{"formula": "monoclinic CsAgS3", "sg": "C2/c, monoclinic", "xc": "PBEsol", "theoretical E_g^dir [eV]": 1.425}
{"formula": "monoclinic MgCu2SiSSe3", "sg": "Cm, monoclinic", "case": "+0.8% (001) biaxial strain", "xc": "MS2", "theoretical E_g^dir [eV]": 1.324}
{"formula": "rhombohedral VS2H", "sg": "R3m, rhombohedral", "xc": "HSE06+D3", "theoretical E_g^dir [eV]": 2.974, "reciprocal of the direction-averaged inverse hole effective mass [m0]": 1.394}
{"formula": "cubic Cs2LiYI6", "sg": "Fm-3m, cubic", "xc": "LDA", "theoretical E_g^dir [eV]": 2.901}
{"formula": "rhombohedral Ru2Ge3", "sg": "R-3c, rhombohedral", "case": "+1% (10-10) biaxial strain", "xc": "M11", "theoretical E_g^dir [eV]": 5.426, "experiment": "unstrained Ru2Ge3 (high-temperature, P-4c2): band gap = 0.34 eV (thermal gap)"}
{"formula": "monoclinic InGaAl6As8", "sg": "Cm, monoclinic", "xc": "r2SCAN0", "theoretical E_g^dir [eV]": 2.816}
{"formula": "orthorhombic IrSbTe", "sg": "Pmn21, orthorhombic", "xc": "HSE06", "theoretical E_g^dir [eV]": 1.469}
{"formula": "trigonal molybdenum hexafluoride (MoF6)", "sg": "P-31m, trigonal", "xc": "LDA", "theoretical E_g^dir [eV]": 3.839}
{"formula": "monoclinic RbSc5Te4Se4", "sg": "Cm, monoclinic", "case": "(001) biaxial strain, ε_∥ = +3.6%, ε_⊥ = 0", "xc": "PBEsol", "theoretical E_g^dir [eV]": 0.750}
{"formula": "cubic strontium titanate", "case": "-1.2% (111) biaxial strain", "xc": "optB88-vdW", "theoretical E_g^dir [eV]": 2.141, "experiment": "unstrained SrTiO3 (Pm-3m): smallest direct gap = 3.74 eV (photoelectrolysis quantum efficiency)"}
{"formula": "orthorhombic mercuric bromide (HgBr2)", "sg": "Cmc21, orthorhombic", "case": "pressure: 1.5 GPa", "xc": "HSE06@PBE", "theoretical E_g^dir [eV]": 2.957, "experiment": "HgBr2 (Cmc21) at ambient pressure: band gap = 3.6 eV"}
{"formula": "tetragonal Pb3SeTe2", "sg": "I4/mmm, tetragonal", "xc": "HSE06", "theoretical E_g^dir [eV]": 0.870, "median energy of optical transitions [eV]": 2.571}
{"formula": "HfSn2PtS8", "sg": "C2/m", "xc": "r2SCAN", "theoretical E_g^dir [eV]": 1.087}
{"formula": "tetragonal strontium peroxide (SrO2)", "sg": "I4/mmm, tetragonal", "case": "under uniaxial strain of -1% in the [100] direction", "xc": "OFR2", "theoretical E_g^dir [eV]": 2.866}
{"formula": "scheelite hafnium germanate", "case": "-1.2% (110) biaxial strain", "xc": "HSE06", "theoretical E_g^dir [eV]": 6.324, "median energy of optical transitions [eV]": 11.71}
{"formula": "wadsleyite (magnesium orthosilicate)", "sg": "Imma, orthorhombic", "case": "pressure: 10 GPa", "xc": "r2SCANh", "theoretical E_g^dir [eV]": 6.859, "median energy of optical transitions [eV]": 15.04, "experiment": "Mg2SiO4 (forsterite, Pnma) at ambient pressure: optical gap = 7.5 eV (single crystal, onset of absorption, possibly excitonic, band gap may be higher, optical transmission)"}
{"formula": "trigonal PbCd2Se3", "sg": "P3m1, trigonal", "xc": "PBEsol", "theoretical E_g^dir [eV]": 1.038}
{"formula": "tetragonal KAlSe2", "sg": "I-42d, tetragonal", "case": "pressure: 6 GPa", "xc": "GLLB-SC", "theoretical E_g^dir [eV]": 4.947}
{"formula": "cubic barium aluminum niobate (Ba2AlNbO6)", "sg": "Fm-3m, cubic", "case": "-1% (111) biaxial strain", "xc": "HSE06", "theoretical E_g^dir [eV]": 4.610, "E_strain [meV per atom]": 3.540, "mean in-plane normal stress in the tension-positive convention [GPa]": -4.213}
{"formula": "C7H7IN2S", "sg": "P-1", "case": "at 2 GPa", "xc": "LDA", "theoretical E_g^dir [eV]": 2.890}
{"formula": "tetragonal Ba3In2O6", "sg": "I4/mmm, tetragonal", "case": "under uniaxial strain of -0.75% in the [100] direction", "xc": "HSE06", "theoretical E_g^dir [eV]": 2.834}
{"formula": "monoclinic MgZnO2", "sg": "C2/m, monoclinic", "case": "pressure: 16 GPa", "xc": "OFR2", "theoretical E_g^dir [eV]": 2.700, "experiment": "MgZnO2 (alloy, P63mc): band gap = 4.5 eV (film)"}
{"formula": "triclinic C7H5N3S6", "sg": "P-1, triclinic", "xc": "rVV10", "theoretical E_g^dir [eV]": 0.455}
{"formula": "tetragonal Sr2ZrTiO6", "sg": "P4/mmm, tetragonal", "case": "using the Ba2ZrTiO6 cell parameters", "xc": "GW (G₀W₀@r2SCAN)", "theoretical E_g^dir [eV]": 3.852, "median energy of optical transitions [eV]": 8.894}